{"compound": "B4 magnesium selenide", "method": "hybrid DFT (HSE06)", "calculated bandgap energy [eV]": 3.64, "experiment": "MgSe (zinc blende, F-43m): band gap 4.05 eV (300 K)"}
{"compound": "tetragonal Cs₂CdCl₂Br₂", "space_group": "I4/mmm", "method": "r2SCAN0+SOC", "calculated bandgap energy [eV]": 5.08}
{"compound": "orthorhombic BaMo₂O₄", "space_group": "Cmcm", "method": "r2SCAN+D3(BJ)", "calculated bandgap energy [eV]": 0.00}
{"compound": "zincite (zinc(II) oxide)", "system": "(101̄0) in-plane biaxial strain of -2.25%", "method": "DD-r2SCANH", "calculated bandgap energy [eV]": 3.37, "experiment": "unstrained ZnO (P63mc): band gap 3.44 eV (0 K, direct)"}
{"compound": "rhombohedral Cd₂SeTe", "space_group": "R3m", "system": "uniaxially strained by +2% along [0001]", "method": "ωB97X", "calculated bandgap energy [eV]": 4.88}
{"compound": "tetragonal ZrNbZn₆", "space_group": "P4/mmm", "method": "GAM", "calculated bandgap energy [eV]": 0.00}
{"compound": "A15 niobium-germanium", "space_group": "Pm3̄n", "system": "uniaxially strained by +1.5% along [001]", "method": "OFR2", "calculated bandgap energy [eV]": 0.00, "experiment": "unstrained Nb3Ge (Pm-3n): band gap 0 eV (a metal, no gap)"}
{"compound": "rhombohedral ScGaN₂", "space_group": "R3̄m", "system": "uniaxially strained by +2% along [0001]", "method": "r2SCAN+rVV10", "calculated bandgap energy [eV]": 1.82}
{"compound": "tetragonal mercuric telluride (HgTe)", "space_group": "P4₂/mnm", "system": "biaxially strained by +1.5% in the (001) plane, cell otherwise fixed", "method": "DFT (r2SCAN)", "calculated bandgap energy [eV]": 0.00, "experiment": "unstrained HgTe (zincblende, F-43m): band gap 0.0 eV (298 K, zero-gap, direct)"}
{"compound": "NbMnRuIr", "space_group": "F-43m", "system": "+1% biaxial strain in the (111) plane", "method": "DFT (r2SCAN)", "calculated bandgap energy [eV]": 0.00}
{"compound": "LiCaBi", "space_group": "P63mc", "method": "PBEsol+D3(BJ)", "calculated bandgap energy [eV]": 0.87}
{"compound": "tetragonal Rb₃KTe₂", "space_group": "P4̄m2", "method": "DFT (PBEsol)", "calculated bandgap energy [eV]": 1.90}